Cr2V4O13 (P21/c): theory against experiment

Volume: calculated: r²SCAN+U 14.41 Å³/atom | lab: 14.33 Å³/atom (298 K, diffraction)